SnSe doped to 10^19.05 cm⁻³ with potassium and grown at 350 °C with the anion chemical potential a fraction 1 of the way from the anion-poor to the anion-rich limit
functional: VASP (PBEsol with hybrid band edges)
base-10 logarithm of the hole concentration per cm³: 19.05
acceptor depth: 0.00335 eV
log₁₀ of the charge carried by compensating defects in e per cm³: 13.29
chemical potential excess over saturation: 0.0865 eV

lithium-doped Cu₂O with a dopant concentration of 10^18 cm⁻³, annealed at 400 °C after growth at 900 °C, an anion share of 0.2 and a hydrogen partial pressure of 10^−2 bar
functional: VASP (PBEsol)
remark: hydrogen from H2 or its compound with the anion, whichever gives it the lower chemical potential
acceptor depth: 0.145 eV

LiPaO₃ (space group No. 141)
functional: HSE06
calculated band gap: 4.16 eV

LaP₂ (space group No. 14)
functional: r2SCAN+rVV10
calculated band gap: 0.09 eV

Mo₅SiSb₂ (space group No. 140)
functional: r2SCAN
atomic volume: 16.3 Å3/atom

LiAuO₂ (space group No. 98)
functional: r2SCAN+rVV10
heat of formation: -1.03 eV per atom

AgBiI₄ (space group No. 10)
functional: r2SCAN+rVV10
sliding energy barrier: 1.41 meV/Å²

LaSiI (space group No. 164)
functional: vdW-DF3-opt2
net spin moment: 0.00 μB/atom

GdNi₄As₂ (space group No. 136)
functional: r2SCAN
heat of formation: -0.63 eV per atom

Ag₂Re₃Se₆ (space group No. 15)
functional: r2SCAN
crystal density: 7.66 g/cm³
energy relative to competing phases: 17 meV atom⁻¹
E_coh per atom: 4.32 eV per atom

CaYCuBr6 (space group C2)
functional: r2SCAN+rVV10
static k value: 5.9

YPt (space group Pm-3m), (111) surface
functional: r2SCAN
surface energy σ: 1.24 J m⁻²

CuGaSe2, doped with 10^20.1 cm⁻³ Cd, grown at 950 °C with anion share 0.95 and copper share 1
functional: our DFT code (r2SCAN)
chemical potential excess over saturation: -0.216 eV

CaPoO₃ (space group No. 62)
functional: r2SCAN
crystal density: 6.54 g/cm³
energy relative to competing phases: -48 meV atom⁻¹
E_coh per atom: 4.57 eV per atom

CdI2-type PtO₂
functional: HSE06
calculated direct gap Eg^dir: 3.61 eV

TlCl2 (space group I41/a)
functional: HSE06
calculated direct gap Eg^dir: 3.09 eV

CaNi₂ (space group No. 191)
functional: r2SCAN
maximum on-site magnetic moment: 0.08 μ_B
magnetisation μ0M: 0.02 T
magnitude of the spin polarization at the Fermi level: 79 %
energy change from FM to the most stable non-FM ordering: 1 meV per magnetic atom

SrCa₂SnO (space group No. 123)
functional: r2SCAN
net spin moment: 0.00 μB/atom

TiN: the TiN(001) surface with 2 O and 1 H added, and 1 N removed, structure 38d566
functional: r2SCAN
energy referenced to the starting point: -0.35 eV

BiCuW₂O₈ (space group No. 15)
functional: r2SCAN
net spin moment: 0.00 μB/atom

CaNi2Zn3 (space group P6/mmm), (10-10) surface
functional: PET-MAD (on structures that it relaxed, not DFT)
energy barrier for dissociating gaseous NH₃ on the surface from a machine learning force field (MLFF), with structures optimised by the same model: 0.20 eV
energy barrier for NH₃(ads) dissociation from a machine learning force field (MLFF), with structures optimised by the same model: 0.95 eV

TlInSe2 (space group I4/mcm)
functional: HSE06+D3
atomic volume: 26.6 Å3/atom
observed: volume 27.90 Å³/atom (diffraction)

ZrCuSn₂(001) slab (space group No. 129)
functional: learned potential, on a structure that it relaxed and DFT didn't
E_ads(H) from an ML potential on its own relaxed geometry without DFT relaxation: 0.04 eV
ML-potential ΔE_ads(CH₃) on the ML-relaxed, not DFT-relaxed, structure: 0.50 eV
H adsorption energy minus CH₃ adsorption energy from a machine-learned potential (geometry optimised with that potential, not DFT): -0.46 eV

CaLa₃AlSi₅(001) slab (space group No. 38)
functional: r2SCAN
surface energy σ: 0.62 J m⁻²